compound, space group, theory, remark, energy of formation [eV/atom], measured
Rh1 Y3 Zn2, "P4/mmm, tetragonal", BLYP, -, -0.66, -
Cd1 Cu3 Y2, "P4mm, tetragonal", PET-OMat-S (machine-learned potential), -, -0.18, -
Al2 S1 Te2, "Imm2, orthorhombic", SCAN, -, -0.73, -
SnMoS4, Amm2, r2SCAN+rVV10, doubtful: it includes the strain energy of another functional's geometry, -0.46, -
Rh1 Y1, "P6₃/mmc, hexagonal", GGA-PBEsol, -, -0.69, "Rh1 Y1 (Pm-3m): formation enthalpy = -152.2 kJ/mol (powder, direct synthesis calorimetry at 1473 K)"
Cr1 Ru1 Ta2, "P4/mmm, tetragonal", optB88-vdW, -, -0.30, -
As1 Bi4 Ga3 In2, "R3m, rhombohedral", PET-OMat-S+D3(BJ) (machine-learned potential), -, 0.06, -
La1 Ru1, "Pm3̄m, cubic", rev-vdW-DF2, -, -0.05, -
C1 Ca1 Ge1, "P4/nmm, tetragonal", HSE, doubtful: it includes the strain energy of another functional's geometry, 0.23, -
Cu2 Mn1 Se4 Zr1, "Fmm2, orthorhombic", r²SCAN, -, -0.80, -
Ge1 Se4 Sr2, "P2₁/m, monoclinic", PET-OMAD-S (machine-learned potential), -, -1.28, -
Mg1 Te4 Tl2, "R3̄m, rhombohedral", BEEF-vdW, -, -0.26, -
C3 Ta2 V1 W1, "R3m, rhombohedral", r²SCAN, -, -0.49, -
Ru2Si, Fm-3m, HSE, -, -0.14, -
Cs1 F4 Pd1 Rb1, "Pmmm, orthorhombic", GGA-PBEsol, -, -2.18, -
Al3 Co1 Ti2, "R3̄m, rhombohedral", HSE, -, -0.35, -